Crystal, Space group, System, experimental value, Theory, Remark, Top optical phonon [cm-1]
antiperovskite Ca₃PbO, -, +2% strain applied along the [110] axis, -, r2SCAN meta-GGA, without LO-TO splitting, 301
NiCu₄, "R3̄m, rhombohedral", -, -, DFT (PBEsol), without LO-TO splitting, 302
SeMoO₆, "P6/mmm, hexagonal", -, -, PET-OMAD-S (machine-learned potential), without LO-TO splitting, 1007
ZrTiO₄, "I4̄m2, tetragonal", +1% biaxial strain parallel to (001), "unstrained ZrTiO4 (alloy, Pbcn): highest zone-centre phonon = 799 cm⁻¹ (Raman spectroscopy)", DFT (PBE), without LO-TO splitting, 614
PbSnSSe, "R3m, rhombohedral", -, -, PET-OMAD-S (machine-learned potential), without LO-TO splitting, 183
AgCrTe₂, "R3m, rhombohedral", +3% biaxial strain parallel to (0001), -, DFT-LDA, without LO-TO splitting, 215
Nb₃TiSe₈, "C2/m, monoclinic", -, -, SevenNet-l3i5 (machine-learned potential), without LO-TO splitting, 260
GaAlPSb, "Pmm2, orthorhombic", -, -, MACE-MPA-0 (machine-learned potential), without LO-TO splitting, 381
Al₂NP, "P3m1, trigonal", +2.4% strain applied along the [11̄00] axis, -, DFT (PBE), "doubtful: the k-mesh, or the interpolation on it, may be too coarse; without LO-TO splitting", 630
Y₄As₂Se₃, "P6̄m2, hexagonal", -, -, DFT (PBE), without LO-TO splitting, 236
FePt₂Au, "P4/mmm, tetragonal", -, -, DFT (PBEsol), not the ground state; without LO-TO splitting, 187
In2B2N3As, Pmm2, -, -, PET-OMat-S (machine-learned potential), without LO-TO splitting, 918
wurtzite InAs, P63mc, "-4.5% biaxial strain in the (0001) plane, other dimensions held", "InAs (P63mc): highest zone-centre phonon = 217.2 cm⁻¹ (nanostructure, 78 K, Raman scattering)", GFN1-xTB (tight binding), without LO-TO splitting, 278
In₂AsP, "P4̄m2, tetragonal", -1.2% biaxial strain parallel to (001), -, r2SCAN meta-GGA, without LO-TO splitting, 304
Ti₂GaAl, "Pmmm, orthorhombic", -, -, PET-OMAD-S (machine-learned potential), without LO-TO splitting, 317
NaAg₂SbS₄, "I4̄2m, tetragonal", -, -, PET-OMAD-S (machine-learned potential), without LO-TO splitting, 350